Computed values

r2SCAN meta-GGA run on Pt3Al2 (P-3m1) finished: mean atomic volume = 15.5 Å3/atom
r2SCAN meta-GGA run on Bi2ZrF11 (Ibam) finished: mean atomic volume = 15.7 Å3/atom
r²SCAN+rVV10 run on Rb2CrNpSe4 (P2/m) finished: mean atomic volume = 28.3 Å3/atom
r2SCAN meta-GGA run on Au2GaSn (Pmmn) finished: mean atomic volume = 20.8 Å3/atom
r2SCAN meta-GGA run on Rh3Ga (I4/mmm) finished: mean atomic volume = 13.7 Å3/atom
r²SCAN+U run on Ba2AlCr2F11 (P3_2) finished: mean atomic volume = 14.0 Å3/atom
r2SCAN meta-GGA run on Ca3Si4 (Immm) finished: mean atomic volume = 22.3 Å3/atom
r2SCAN meta-GGA run on LaGe (Cmcm) finished: mean atomic volume = 26.9 Å3/atom [experimental value: volume = 26.46 Å³/atom (diffraction)]
r²SCAN+U run on NpCm2O6 (P-3m1) finished: mean atomic volume = 13.3 Å3/atom
r2SCAN meta-GGA run on MgPdIn (I4mm) finished: mean atomic volume = 18.0 Å3/atom
r2SCAN meta-GGA run on Ni6Be5B (Cmmm) finished: mean atomic volume = 8.5 Å3/atom
r2SCAN meta-GGA run on Hf4InSnB2 (P-6m2) finished: mean atomic volume = 18.8 Å3/atom